GaMn3N in Pm-3m, No. 221, spins ferromagnetic by LDA => average volume per atom 10 A^3/atom; vs measured: GaMn3N (Pm-3m): volume 11.85 Å³/atom (diffraction)
Mo2LiO4 in Fd-3m, No. 227 by PBEsol => average volume per atom 10 A^3/atom
tetragonal TiBaO3 in P4mm, No. 99, +2.4% biaxial strain in the (110) plane by PET-OMAD-S (machine-learned potential) => average volume per atom 13 A^3/atom; vs measured: unstrained TiBaO3 (P4mm): volume 12.85 Å³/atom (diffraction)
VTi2WO8 in C222, No. 21, +2.4% uniaxial strain along [010] by PBEsol => average volume per atom 12 A^3/atom